Computed values

Compound & Symmetry & experiment & Functional & Volume [Å³/atom] \\
\hline
Ti3Rh & Pm-3n & - & r²SCAN+rVV10 & 15.6 \\
Cs2 I6 La1 Li1 & P2$_1$/c & - & r²SCAN+rVV10 & 43.8 \\
TlI & Cmcm & volume = 38.86 Å³/atom (diffraction) & r²SCAN+rVV10 & 38.2 \\
BiCl$_3$ (bismuth chloride) & R-3c & BiCl3 (Pna21): volume = 27.58 Å³/atom (diffraction) & r²SCAN+D4 & 29.0 \\
Ac2 Ga5 Hg2 In1 & P-4m2 & - & r2SCAN meta-GGA & 23.4 \\
Br2 Cd3 I4 & Pmmn & - & r²SCAN+rVV10 & 33.8 \\
AgI (silver iodide) & P6$_3$/mmc & AgI (P6mm): volume = 34.45 Å³/atom (diffraction) & r²SCAN+rVV10 & 28.2 \\
As2 Si1 Te2 Zn3 & C2 & - & r²SCAN+rVV10 & 24.6 \\
CsRh2Ge2 & I4/mmm & - & r²SCAN+rVV10 & 24.5 \\
rock-salt SnS & Fm-3m & volume = 24.39 Å³/atom (diffraction) & optB86b-vdW & 24.5 \\
Ag1 Ba1 Br3 & Cmcm & - & r²SCAN+rVV10 & 29.8 \\
Nb1 Ni1 P1 & Pnma & - & r2SCAN meta-GGA & 12.9 \\
Ba8 O14 Zr3 & P2/c & - & r2SCAN meta-GGA & 17.9 \\
BaIn4Te & Cmcm & - & r²SCAN+rVV10 & 31.5 \\
Ag2 Ga2 S1 Se3 & C2 & - & HSE06 hybrid DFT & 24.2 \\
Sr2BN2(N3) & C2/m & - & HSE06 hybrid DFT & 18.3 \\
Ba1 Bi4 I2 Sr2 & I4/mmm & - & rev-vdW-DF2 & 37.1 \\
LiInS2 & Cmmm & LiInS2 (Pna21): volume = 22.43 Å³/atom (diffraction) & r2SCAN meta-GGA & 24.0 \\
Cs1 Na1 O1 & Pnma & - & r²SCAN+rVV10 & 21.5 \\
Ca1 Cu4 Mg1 & F-43m & - & r2SCAN meta-GGA & 15.5 \\
LiCaCu2P2 & P-3m1 & - & r2SCAN meta-GGA & 15.3 \\
Hg1 Li1 Zn1 & Pnma & - & r2SCAN meta-GGA & 17.2 \\
Cu5 Li7 O16 Ta4 & P2 & - & r2SCAN meta-GGA & 10.7 \\
C1 La1 & I4/mmm & - & r2SCAN meta-GGA & 20.5 \\
KNbCl$_6$ (potassium hexachloroniobate(V)) & R-3 & - & r²SCAN+rVV10 & 28.4 \\
Hf2 Sn1 Te2 & R-3m & - & r²SCAN+rVV10 & 27.9 \\
As1 Cd1 Pd5 & P4/mmm & - & r²SCAN+rVV10 & 16.1 \\
MgPd2Sn & Fm-3m & - & DFT (PBE) & 17.2 \\
K2 O3 Sn2 & Pmmn & K2 O3 Sn2 (R-3m): volume = 21.28 Å³/atom (diffraction) & r2SCAN meta-GGA & 21.0 \\
GaI3Cl6 & R-3 & - & rev-vdW-DF2 & 30.1 \\
monoclinic Cu2GeS3 & Cc & - & HSE06 hybrid DFT & 18.6 \\
Na2Ba2O & Ibam & - & r2SCAN meta-GGA & 44.4 \\